Calculated properties

Task: estimate the DFT-PBE result for Ge1 Si3 W2 (Amm2) ((100) biaxial strain, ε = +3%).
Answer: density of states within about 0.2 eV of the Fermi energy 0.179 states/eV per atom, strain energy per atom 37.55 meV per atom and average of the two in-plane principal stresses (tension taken as positive) 13.04 GPa

Task: estimate the DFT (LDA) result for Ag1 Co1 (P-6m2) ((11-20) biaxial strain, ε = -3%).
Answer: density of states within about 0.2 eV of the Fermi energy 1.333 states/eV per atom, avg. Fermi velocity v_F 2.620 10⁵ m/s, spin polarization around the Fermi energy -76.44 % and maximum local spin moment 1.645 μ_B

Q: What does r2SCAN0 give for Gd1 Na1 O2 (I41/amd) ((001)-plane biaxial strain: +3%, cell clamped out of plane)?
A: The net magnetization is 1.75 μ_B/atom.

Task: estimate the MS2 result for Au1 Cu1 In2 (P-3m1).
Answer: density of states within about 0.2 eV of the Fermi energy 0.455 states/eV per atom and avg. Fermi velocity v_F 9.715 10⁵ m/s

Q: What does DFT-PBE give for Co3 Ir1 Ru3 (P3m1)?
A: The a is 2.672 Å, the length of lattice vector c is 29.02 Å, the ρ is 12.45 g/cm^3, the mean nearest-neighbour distance is 2.553 Å, the min. Ru–1NN distance is 2.541 Å and the distance from Ru to its farthest first-shell neighbor is 2.672 Å.

Task: estimate the PBE+D3(BJ) result for Au1 Cl1 Cu1 I1 (Pmm2) (at the lattice parameters of NaAuClI) (remark: doubtful: the gap is so narrow that the bands may be inverted).
Answer: hole eff. mass (directional harmonic avg.) 1.808 m0

Q: What does PET-MAD-S 1.6 (machine-learned potential) give for Hf1 O4 Zr1 (Pc)?
A: The volume is 11.3 Å³ per atom.

Q: What does MACE-MPA-0 (machine-learned potential) give for Al1 O4 Ta1 (I41md)?
A: The E_form is -3.07 eV/atom.

Task: estimate the DFT-PBE result for Mg1 O3 V1 (Pm-3m).
Answer: E_form -2.14 eV/atom

Task: estimate the DFT-PBE result for a nanosheet of S2 Zr1 (at the lattice parameters of SnS2).
Answer: E_vac − E_CBM 5.26 eV

Task: estimate the mBJ result for Al1 As1 B1 N1 (P-6m2).
Answer: computed minimum vertical band gap 0.525 eV

Task: estimate the DFT-PBEsol result for Au1 F6 Li1 (R-3) (remark: without LO-TO splitting).
Answer: highest-frequency Γ mode without LO–TO splitting 615 cm⁻¹

In experiments on CsCl (Pm-3m), the highest zone-centre phonon is 101 cm⁻¹ (film, far-infrared transmission).
Q: What does DFT (LDA) give for CsCl (Pm-3m) (-4.5% biaxial strain in the (110) plane, other dimensions held) (remark: without LO-TO splitting)?
A: The highest-frequency Γ mode without LO–TO splitting is 161 cm⁻¹.

Measurements on MnSO4 (Cmcm) find a = 5.267, b = 8.046, c = 6.848 Å (diffraction, on the paper's own axes). Measurements on MnSO4 (α, Cmcm) find a density of 3.46 g/cm³ (X-ray density, from lattice constants).
Q: What does DFT-r2SCAN give for α-MnSO4 (ferromagnetic)?
A: The a is 5.280 Å, the b-axis lattice constant is 8.050 Å, the length of lattice vector c is 6.780 Å, the ρ is 3.480 g/cm^3 and the mean nearest-neighbour distance is 1.577 Å.

Q: What does PET-OMat-S (machine-learned potential) give for Al1 C2 Cr4 Pb1 (P-6m2)?
A: The bulk elastic modulus is 123 GPa.

Q: What does DFT-PBEsol give for BiTiO3 (Pm-3m) (at 2 GPa)?
A: The a is 3.905 Å, the ρ is 8.499 g/cm^3, the mean nearest-neighbour distance is 2.114 Å, the min. O–1NN distance is 1.953 Å, the distance from O to its farthest first-shell neighbor is 1.953 Å and the volumetric strain is -0.999 %.

Q: What does AM05 give for a nanosheet of Bi2 Mn1 S4 (isotropic in-plane strain of -0.5%)?
A: The E_vac − E_CBM is 4.51 eV.

Q: What does r2SCAN+D4 give for S4 Se3 Zn7 (R3m) (ordered R3m structure with 14% unlike-atom pairs)?
A: The computed energy band gap is 2.02 eV.

Experiment gives Pt1 Si1 (Pnma) a volume of 14.95 Å³/atom (diffraction).
Task: estimate the DFT-PBE result for Pt1 Si1 (P213).
Answer: volume 15.3 Å³ per atom

Task: estimate the PET-OMAD-S+D3(BJ) (machine-learned potential) result for As1 Ga2 P1 (P3m1).
Answer: bulk elastic modulus 78 GPa

When unstrained S2 Sn1 (P-3m1) is measured, the density is 4.49 g/cm³.
Q: What does DFT-r2SCAN give for S2 Sn1 (Fd-3m) (+2% [110] uniaxial strain)?
A: The ρ is 4.227 g/cm^3, the mean nearest-neighbour distance is 2.569 Å, the min. S–1NN distance is 2.569 Å, the distance from S to its farthest first-shell neighbor is 2.595 Å and the mean transverse normal strain is -0.440 %.

Task: estimate the revPBE result for a sheet of Al2Se2Te.
Answer: density of states within about 0.2 eV of the Fermi energy 0.208 states/eV per atom

Q: What does DFT-PBEsol give for O4 Si1 W1 (F-43m) (under 1.5 GPa pressure) (remark: doubtful)?
A: The volume is 21.7 Å³ per atom.

Task: estimate the MACE-MPA-0 (machine-learned potential) result for SrSn2As2 (R-3m) (+1.6% biaxial strain in the (0001) plane, other dimensions held).
Answer: frequency of the lowest Γ-point optical mode (negative values denote imaginary frequencies) 51.58 cm⁻¹